Simulation summary

Within r2SCAN+rVV10, monoclinic As2 Te3 in P2₁/c, No. 14 is found to have an average volume per atom of 31 Å3/atom. As measured, As2 Te3 (C2/m) has a volume of 28.45 Å³/atom (diffraction).
rhombohedral B1 N1 O1 Sr1 in R3c, No. 161 (gap: HSE06, wavelength: 589, thickness: 500) was studied in r2SCAN with independent particles and HSE06's gap, at 589 nm, where its real part of the refractive index at 589 nm (provided the direct gap exceeds the photon energy) equals 1.89 and its birefringence Δn at 589 nm for a photon energy below the direct gap equals 0.115.
Within DFT (r2SCAN), monoclinic Au4 Ti5 in C2/m, No. 12 (remark: the magnetic order is undecided) is found to have a magnetic moment of 0.0 Bohr magnetons per atom.
Within r2SCAN+rVV10, trigonal Ag1 O8 Pa3 in P-3m1, No. 164 is found to have a crystal density of 9.55 g/cm^3 and a cohesive energy (E_coh) of 7.24 eV atom⁻¹.
FeTaO4 in C2/m was studied in r2SCAN+U, where its enthalpy of formation equals -2.6 eV atom⁻¹.
Within DFT (r2SCAN), SnTa3O6 in P63 is found to have a shear modulus G of 59 GPa and a Young's modulus of 146 GPa.
Within DFT (r2SCAN), rhombohedral Ga2 Ge1 Mg1 O6 in R3, No. 146 is found to have an average volume per atom of 10 Å3/atom.
Within r2SCAN+U, pyrochlore Mn₂In₂O₇ is found to have a largest atomic magnetic moment of 2.68 Bohr magnetons, a net magnetization of 0.61 T and an energy by which FM order is favored over the best competing order of 13 meV per magnetic atom.
Within DFT (r2SCAN), rhombohedral Co1 Ga1 Zn3(21-31) in R-3m, No. 166 (non-spin-polarized) is found to have a specific surface energy of 1.3 J/m².
rhombohedral C16 Mg7 O48 Os1 Zn8 in R-3, No. 148 was studied in hybrid DFT (HSE06), where its theoretical band-gap energy (incl. SOC) equals 2.47 eV.
Within r2SCAN+rVV10, orthorhombic Ge2 Sc1 Zr1 in Amm2, No. 38 is found to have a magnetic moment of 0.0 Bohr magnetons per atom.
A hydrogen interstitial defect in tetragonal Hf1 Mg1 N4 Zr2 in P4₂/mmc, No. 131 was studied in DFT (r2SCAN), where its E_b of one added H atom equals -1.69 eV, its change in cell volume induced by one extra hydrogen atom equals 3.1 Å³ and its change in total cell magnetisation on addition of one hydrogen atom equals 0.00 Bohr magnetons.
Within DFT (r2SCAN), Zr57O23 in P321 is found to have an average volume per atom of 17 Å3/atom.
orthorhombic S3 Sc1 Y1 in Pnma, No. 62 was studied in hybrid DFT (HSE06), where its theoretical energy gap equals 2.7 eV.
Within DFT (r2SCAN), triclinic Ga₅V₅O₂₀·H₂O in P1, No. 1 is found to have an enthalpy of formation of -2.2 eV atom⁻¹.
Tl3BiO3 in P-1 was studied in hybrid DFT (HSE06), where its theoretical minimum direct band gap equals 1.89 eV.
Within DFT (r2SCAN), TiO2 in P41212 is found to have an enthalpy of formation of -3.1 eV atom⁻¹. In experiments on TiO2 (phase not stated), the formation enthalpy is -938.7 kJ/mol (298 K).
Within DFT (r2SCAN), tetragonal B4 Fe1 Pr1 in I4/mmm, No. 139 is found to have a shear modulus G of 145 GPa and a Young's modulus of 341 GPa.
Within r2SCAN+rVV10, Mo2Te3Se in P21/m is found to have a shear modulus G of 30 GPa and a Young's modulus of 72 GPa.
Within DFT (r2SCAN), Th3N4 in R-3m is found to have a crystal density of 10.50 g/cm^3, an E_hull (compound itself excluded from the hull) of -234 meV atom⁻¹ and a cohesive energy (E_coh) of 7.12 eV atom⁻¹. Experiment gives it a density of 10.5 g/cm³ (rhombohedral, theoretical (full) density).
Within DFT (r2SCAN), tetragonal Mg2 O4 Zr1(110) in P4₁22, No. 91 is found to have a valence band maximum below the vacuum level of 5.9 eV.
Within BEEF-vdW, a hydrogen interstitial defect in cubic Be1 Ir2 Si1 in Fm-3m, No. 225 is found to have an E_b of one added H atom of -2.02 eV, a change in cell volume induced by one extra hydrogen atom of 5.1 Å³ and a change in total cell magnetisation on addition of one hydrogen atom of 0.00 Bohr magnetons.
tetragonal Mo1 O6 Rh2 in P4₂/mnm, No. 136 was studied in r2SCAN+U, where its magnetic moment equals 0.0 Bohr magnetons per atom.
A neutral vacancy on the silver sublattice in orthorhombic Ag1 As1 Na2 in Cmcm, No. 63 (in the silver-rich limit) was studied in r2SCAN+rVV10, where its defect formation energy equals 1.2 eV.
Within DFT (r2SCAN), ilmenite NiTiO₃ is found to have a B_0 of 202 GPa.
Within r2SCAN+rVV10, triclinic Hg9 Se1 in P-1, No. 2 is found to have an average volume per atom of 25 Å3/atom.
trigonal C1 Nb1 Ta1 in P3m1, No. 156 was studied in linear response in r2SCAN, where its r2SCAN electron-phonon coupling strength equals 0.20.
Within DFT (r2SCAN), tetragonal Ac1 O4 Ta1 in I4₁/a, No. 88 is found to have a temperature derivative of the energy gap near 300 K at constant lattice parameters, from r2SCAN lattice dynamics of -1.440 meV/K.
cubic Be26 Ge1 S27 in F-43m, No. 216 was studied in DFT (r2SCAN), where its enthalpy of formation equals -1.1 eV atom⁻¹.
Within a hydrogen-like model (on r2SCAN's band mass), fluorine replacing oxygen in beta-Ga₂O₃ in C2/m, No. 12 (remark: a hydrogen-like estimate) is found to have a distance of the deepest charge transition level from the closer band edge, calculated with HSE06 of 0.03 eV and a dopant donor level below the CBM (HSE06) of 0.03 eV.
orthorhombic N5 Nb2 Ti2 in Cmcm, No. 63 was studied in a learned potential, on slabs that it relaxed and DFT didn't, where its area-weighted surface energy of the Wulff shape (MLIP-relaxed slabs, no DFT relaxation) equals 1.53 J/m², its Wulff area fraction of the main facet family from slabs relaxed with a machine-learning potential but not with DFT equals 38 %, its flatness of the equilibrium crystal shape from slabs relaxed with a machine-learning potential rather than DFT equals 1.22, its Wulff shape elongation (MLIP-relaxed slabs, no DFT relaxation) equals 1.1 and its Wulff shape sphericity (MLIP-relaxed slabs, no DFT relaxation) equals 0.81.
Within hybrid DFT (HSE06), orthorhombic O3 W1 in Amm2, No. 38 is found to have a theoretical minimum direct band gap of 3.94 eV. In the lab, O3 W1 (P21/c) shows a smallest direct gap of 3.5 eV (direct optical gap, photoelectrochemical).